Simulation summary

CaSc$_{2}$O (R$\bar{3}$m) / DFT-r2SCAN / theoretical band gap 0.00 eV
Na$_{3}$AlAs$_{2}$ (Ibam) / DD-r2SCANH with spin-orbit coupling / theoretical band gap 2.16 eV
spinel CuInSnS$_{4}$ (Imma) / DFT-r2SCAN / theoretical band gap 0.70 eV [experiment: CuInSnS4 (alloy, Fd-3m): band gap = 1.52 eV (UV-vis-NIR spectroscopy)]
tetragonal double perovskite CdO6Sr2W / DFT-HSE06 / theoretical band gap 4.72 eV
La3Si2O (Cmmm) / DFT-HSE06 / theoretical band gap 0.00 eV
Ti$_{2}$WO$_{6}$ (P2$_{1}$/c) / DFT-HSE06 / theoretical band gap 0.37 eV
K$_{3}$AlSe$_{3}$ (P2$_{1}$/c) / DFT-HSE06 / theoretical band gap 3.41 eV
Cd$_{2}$AuAlS$_{4}$ (I$\bar{4}$2m) / DD-RSH-CAM with spin-orbit coupling / theoretical band gap 2.26 eV